RbAuCl₂ in I-42m by r²SCAN+rVV10 → formation energy -1.32 eV per atom
Cs₂As₃ in Fmmm by DFT-PBE → volume 42.0 Å³ per atom
Pd₃Bi in I-4 by DFT-r2SCAN → volume 18.0 Å³ per atom
LaPtSi in I41md by DFT-r2SCAN → net magnetization 0.00 μ_B/atom
K₂FeScO₄ in I-4 by r²SCAN+rVV10 → volume 16.4 Å³ per atom
NdPbSb₂ in Pmmn by r²SCAN+rVV10 → formation energy -0.71 eV per atom
orthorhombic BeSiN2 in Pna21 by r²SCAN+rVV10 → bulk modulus B0 238 GPa
Mn5P2Se2 in Pccm by DFT-r2SCAN → signed distance to the hull of all other phases (positive above) 27 meV per atom
Ta₄Ni₂N in Fd-3m by DFT-r2SCAN → formation energy -0.68 eV per atom
stibnite Sb2S3 in Pnma by DFT-r2SCAN → r2SCAN high-frequency relative permittivity 11.16; vs observed: electronic permittivity 7.2 (orthorhombic, in the basal plane)
Fe₂ScOsO₈ in Cmmm by r²SCAN+U → volume 11.0 Å³ per atom
Ba₂NdBiO₆ in C2/m by r²SCANh → volume 16.6 Å³ per atom
Cd₂P₂O₇ in P-31m by DFT-HSE06 → theoretical VBM–CBM gap 4.57 eV
CsCu₃S₂ in P-3m1 by DFT-r2SCAN → mass density 3.93 g/cm3, signed distance to the hull of all other phases (positive above) -36 meV per atom, cohesion energy 3.67 eV per atom
yellow HgI₂ in Cmc2₁ by DFT-HSE06 → theoretical VBM–CBM gap 2.92 eV; vs observed: band gap 2.39 eV (β)
Mn₃CoC in Pm-3m by DFT-r2SCAN → formation energy 0.03 eV per atom
Rb₂PbCl₆ in Fm-3m by r²SCAN+rVV10 → theoretical VBM–CBM gap 1.46 eV
Hg₂GeTe₄ in I-42m by DFT-HSE06 → theoretical VBM–CBM gap 1.15 eV; vs observed: Hg2GeTe4 (I-4): band gap 0.4 eV (polycrystal, Goldsmid-Sharp estimate from the measured Seebeck maximum)
Mg2CrPt3 in P4/mmm by DFT-r2SCAN → bulk modulus B0 152 GPa
Ba₂BiO₃I in C2/m by r²SCAN+rVV10 → mass density 5.90 g/cm3, cohesion energy 4.60 eV per atom
ZrTaN3 in R3c by DFT-r2SCAN → formation energy -1.48 eV per atom
Nb₂PtC in P6₃/mmc by DFT-r2SCAN → formation energy -0.61 eV per atom
Cs₂TcI₅ in P4/mmm by r²SCAN+rVV10 → mass density 4.43 g/cm3, signed distance to the hull of all other phases (positive above) 102 meV per atom, cohesion energy 2.90 eV per atom
Sr₂MnCrO₆ in P4/mmm by r²SCAN+U → mass density 5.67 g/cm3, signed distance to the hull of all other phases (positive above) 31 meV per atom
Mg₂CoH₇ in Fm-3m by DFT-r2SCAN → theoretical smallest direct gap 1.69 eV
Cs₃Sb₂Br₉ in P-3m1 by r²SCAN+rVV10 → mass density 4.40 g/cm3, signed distance to the hull of all other phases (positive above) -34 meV per atom, cohesion energy 2.87 eV per atom
NaV₄O₁₀ in P2₁/c by r²SCAN+U → volume 10.7 Å³ per atom
Be2B2O5 in I-42m by DFT-r2SCAN → volume 9.7 Å³ per atom
Ba₅TlBi₂ in I4/mcm by DFT-r2SCAN → mass density 6.18 g/cm3, signed distance to the hull of all other phases (positive above) 28 meV per atom, cohesion energy 2.99 eV per atom, total density of states (TDOS) at EF 0.29 per eV per atom
TiVC₂ in P6₃/mmc by DFT-r2SCAN → maximum magnetic moment on an individual atom 0.45 Bohr magnetons, Js 0.19 T, absolute spin polarisation at the Fermi level 37 %, energy change from FM to the most stable non-FM ordering 5 meV per magnetic atom
BiCoF8 in Cmmm by r²SCAN+U → mass density 5.16 g/cm3, signed distance to the hull of all other phases (positive above) 28 meV per atom
BaAl2O4 in Imm2 by DFT-r2SCAN → theoretical VBM–CBM gap 4.72 eV; vs observed: BaAl2O4 (P63): optical gap 6.5 eV (roughly, at 10 K, by ultraviolet excitation spectroscopy, on a powder)